DFT results

According to mBEEF, HfTi2SSe5 (P3m1) has a computed energy gap of 0.00 eV. According to vdW-DF-C09, ZrNiAl (P6_3/mmc) has a computed energy gap of 0.00 eV. At the HSE06 level, In2GaAlSb3P (Cm) shows a computed energy gap of 0.50 eV. At the r2SCAN level, CdAlSbS (R3m) shows a computed energy gap of 0.67 eV. According to HSE06, Cu3Au-type VIr3 (P = 9 GPa) has a computed energy gap of 0.00 eV. According to rSCAN, ScAlSn (Cmcm) has a computed energy gap of 0.00 eV. At the HSE06 level, VNi6Bi (P4/mmm) (-3% biaxial strain in the (001) plane) shows a computed energy gap of 0.00 eV. At the OFR2 level, A15 Nb3In shows a computed energy gap of 0.00 eV. In experiments on Nb3In (Pm-3n), the band gap is 0 eV (a metal, no gap). At the GAM level, Hg5S3Te2 (R3m) shows a computed energy gap of 0.00 eV. At the r2SCAN level, CaInGe (P3m1) shows a computed energy gap of 0.00 eV. At the HISS level, AlIn2Ga2As5 (Cm) shows a computed energy gap of 1.54 eV. At the HSE06 level, MnCoAl (P4/nmm) shows a computed energy gap of 0.00 eV.